| formula | symmetry | functional | result | experimental value |
|---|---|---|---|---|
| orthorhombic BaSi2 | - | LAK | average volume per atom 30.4 Å3/atom | volume = 29.03 Å³/atom (diffraction) |
| hexagonal V4PtN3 | No. 194 | r2SCAN meta-GGA | net magnetization 0.00 Bohr magnetons per atom | - |
| tetragonal Nb4Ba4O11 | No. 123 | r2SCAN meta-GGA | net magnetization 0.00 Bohr magnetons per atom | - |
| orthorhombic Pt2Ta | No. 63 | r2SCAN meta-GGA | average volume per atom 15.8 Å3/atom | - |